crystal & space group & case & experiment & method & remark & result \\
\hline
orthorhombic HfMoO5 (hafnium molybdenum oxide) & No. 38 & at 2 GPa & - & TM & doubtful: the average over energy may be far from the value at the Fermi level itself, and can even change the other way & density of electronic states g(E) within roughly 0.2 eV on either side of the Fermi level 0.319 states/eV per atom \\
orthorhombic lanthanum ferrite (LaFeO3) & No. 74 & +1.6% biaxial strain in the (001) plane & unstrained LaFeO3 (orthorhombic, Pnma): density = 6.63 g/cm³ & r²SCAN & - & a 5.626 angstrom; b 7.998 angstrom; c 5.546 angstrom; mass density 6.461 g/cm^3; mean NN distance 2.091 angstrom; shortest center-to-vertex distance in the La coordination polyhedron 2.358 angstrom \\
bixbyite nickel(III) oxide & - & - & Ni2O3 (phase not stated): formation enthalpy = -489.5 kJ/mol & AM05 & doubtful: it includes the strain energy of another functional's geometry & E_form -0.78 eV per atom \\
tetragonal intermetallic ScTiIr2 & No. 123 & - & - & PET-OMat-S (machine-learned potential) & - & lowest zone-center optical phonon frequency (negative if imaginary) 76.60 1/cm \\
monoclinic SbNS2F6 & No. 12 & at 2 GPa & - & r2SCAN+D3(BJ) & - & V/N 14.8 A^3/atom \\
orthorhombic intermetallic Mo4RuPt2Ni & No. 38 & - & - & MACE-MPA-0 (machine-learned potential) & - & arithmetic mean of the Voigt and Reuss shear moduli 84.10 GPa; modulus of elasticity (Hill average) 227.5 GPa; Poisson's ratio (Hill) 0.352; polycrystalline longitudinal elastic wave velocity vl 5.281 km/s; polycrystalline transverse sound velocity 2.521 km/s; θD from the mean sound velocity 345.0 K \\
rhombohedral CaCrF6 (calcium chromium fluoride) & No. 148 & - & - & LDA+U & - & largest local spin magnetic moment μ_spin 1.728 μB \\
Cu4PtAl5 & P4/mmm & - & - & AM05 & - & density of electronic states g(E) within roughly 0.2 eV on either side of the Fermi level 0.246 states/eV per atom \\
B20 PtAl & No. 198 & - & - & PBEsol+SOC & - & V/N 14.4 A^3/atom \\
monoclinic CaSeF6 & No. 12 & - & - & r²SCAN & - & median of the energy distribution of optical transitions 9.073 eV \\
SrAg2IrF8 & P2/m & - & - & optPBE-vdW & - & net spin moment 0.08 Bohr magnetons per atom \\
monoclinic tantalum pentoxide (Ta2O5) & No. 12 & -0.75% biaxial strain in the (010) plane & unstrained Ta2O5 (Pmmm): volume = 12.73 Å³/atom (diffraction) & GGA-PBEsol & - & V/N 17.8 A^3/atom \\
monoclinic ZrMoSe4 (zirconium molybdenum selenide) & No. 8 & - & - & rVV10 & - & theoretical VBM–CBM gap 0.00 eV \\
cubic intermetallic Fe6PtPd & No. 225 & - & - & r²SCAN & - & density of electronic states g(E) within roughly 0.2 eV on either side of the Fermi level 0.964 states/eV per atom; spin polarization near EF -72.19 %; largest local spin magnetic moment μ_spin 3.069 μB \\
orthorhombic cesium dihydrogen phosphate (CsH2PO4) & No. 43 & - & CsH2PO4 (P21/m): formation enthalpy = -374 kcal/mol (298 K) & r²SCAN & - & E_form -2.00 eV per atom \\
tetragonal intermetallic SrPtCuGa2 & No. 129 & - & - & HSE06 & doubtful & density of electronic states g(E) within roughly 0.2 eV on either side of the Fermi level 0.393 states/eV per atom \\